Within r²SCAN+rVV10, alpha-tin(II) selenide in Pnma, orthorhombic (under +2.4% shear between [100] and [010]) is found to have a calculated VBM–CBM gap of 0.88 eV. Experiment gives unstrained SnSe (Pnma) a band gap of 0.9 eV (approximate).
EuAgSF in P4/nmm, tetragonal was studied in MGGAC, where its calculated VBM–CBM gap equals 0.00 eV.
Co₅Cu₇ in Cmmm, orthorhombic was studied in HSE12s, where its calculated VBM–CBM gap equals 0.00 eV.
Within HSEsol, NaTaF₃ in Imma, orthorhombic (remark: doubtful: the cells may be in different spin or electronic states, so their differences needn't come from the stated change) is found to have a calculated VBM–CBM gap of 0.00 eV.
yttrium pentaphosphide in P2₁/m, monoclinic (uniaxial strain ε = +2% along [100]) was studied in DFT-HSE06, where its calculated VBM–CBM gap equals 0.69 eV.
CsPb₂F₅ in I4/mmm, tetragonal was studied in r²SCAN+rVV10, where its calculated VBM–CBM gap equals 4.06 eV.
Within r²SCAN-L, In₃Y₄BN₈ in P3m1, trigonal is found to have a calculated VBM–CBM gap of 0.23 eV.
Within DD-r²SCANH, C₁₀H₁₀O₄S₂ in P-1, triclinic (P = 4 GPa) is found to have a calculated VBM–CBM gap of 4.73 eV.
Within PBEsol+DMFT, La₂Fe₁₇ in R-3m, rhombohedral is found to have a calculated VBM–CBM gap of 0.00 eV.
ZrSe in P-62m, hexagonal was studied in HSE12s, where its calculated VBM–CBM gap equals 0.00 eV.
Within DFT-HSE06, Hg2MgSeTe2 in P3m1 is found to have a calculated VBM–CBM gap of 0.60 eV.
Within B3LYP, lutetium orthoniobate in P2/c, monoclinic is found to have a calculated VBM–CBM gap of 5.25 eV.
AgZn₅ in Cmmm, orthorhombic (uniaxial strain ε = -2.25% along [010]) was studied in WC, where its calculated VBM–CBM gap equals 0.00 eV.
Ag₂HgSiSe₃Te in Cm, monoclinic (-0.75% (010) biaxial strain) was studied in DFT-HSE06, where its calculated VBM–CBM gap equals 0.83 eV.
In2SnBr4 in C2/m was studied in DFT-HSE06, where its calculated VBM–CBM gap equals 2.34 eV.
Within DFT-PBEsol, PbGe4SiN8 in I-4 is found to have a calculated VBM–CBM gap of 1.09 eV.
Rb4HfS4 in I-42m (at 1 GPa) was studied in DSH, where its calculated VBM–CBM gap equals 4.96 eV.
Within vdW-DF3-opt1, H8P2ClF in F-43m is found to have a calculated VBM–CBM gap of 4.71 eV.
In₂BSbAs₂ in Imm2, orthorhombic (uniaxial strain ε = -0.5% along [100]) was studied in DFT-HSE06, where its calculated VBM–CBM gap equals 0.00 eV.
PtAg₃Au₃In₅ in P3m1, trigonal was studied in WC, where its calculated VBM–CBM gap equals 0.00 eV.
Within PBEsol+DMFT, MnPt5 in Amm2 is found to have a calculated VBM–CBM gap of 0.00 eV.
InAl₄N₂P₃ in I-4m2, tetragonal (with the lattice vectors of GaAl₄N₂P₃) was studied in DFT-PBEsol, where its calculated VBM–CBM gap equals 0.00 eV.
Within GW (G₀W₀@PBE), mercury dichloride in Pnma, orthorhombic ((100) biaxial strain, ε∥ = +4.5%, ε⊥ = 0) is found to have a calculated VBM–CBM gap of 5.47 eV. When unstrained HgCl2 (Pnma) is measured, the band gap is 4.4 eV.
MoTiSnS₆ in P3m1, trigonal was studied in r²SCAN+rVV10, where its calculated VBM–CBM gap equals 0.00 eV.
Mg₃Hg₂SeTe₄ in R3m, rhombohedral (-1% (0001) biaxial strain) was studied in AM05, where its calculated VBM–CBM gap equals 0.64 eV.
Y₃Li₄Ge₄ in Immm, orthorhombic was studied in DFT-PBEsol, where its calculated VBM–CBM gap equals 0.00 eV.
Within HSE12s+SOC, La₂Cu₂O₅ in Pbam, orthorhombic is found to have a calculated VBM–CBM gap of 0.00 eV.
Within DFT-HSE06, Ca₈Co in Fm-3m, cubic (uniaxial strain ε = +1.5% along [110]) is found to have a calculated VBM–CBM gap of 0.00 eV.
Cu2MnGeSe4 in I-42m was studied in DFT-HSE06, where its calculated VBM–CBM gap equals 1.05 eV. In the lab, Cu2MnGeSe4 (Pmn21) shows a band gap of 1.48 eV.
MoAu5 in P2/m (+1.6% biaxial strain in the (001) plane, other dimensions held) was studied in HISS, where its calculated VBM–CBM gap equals 0.00 eV.
PdAu₂ in C2/m, monoclinic (uniaxial strain ε = -3.6% along [010]) was studied in DFT-PBEsol, where its calculated VBM–CBM gap equals 0.00 eV.
Fe₃Co₃Ni in I4mm, tetragonal (+1.2% (110) biaxial strain) was studied in DFT-PBEsol, where its calculated VBM–CBM gap equals 0.00 eV.